trigonal Pb3I2Cl4 [P-3m1, no. 164] was studied in r2SCAN+rVV10, where its theoretical E_g equals 2.9 eV. Measurements on LiMgVO4 (Cmcm) find a band gap of 3.43 eV (powder, UV-Vis diffuse reflectance). orthorhombic LiMgVO4 [Cmcm, no. 63] was studied in HSE06 hybrid DFT, where its theoretical E_g equals 4.9 eV.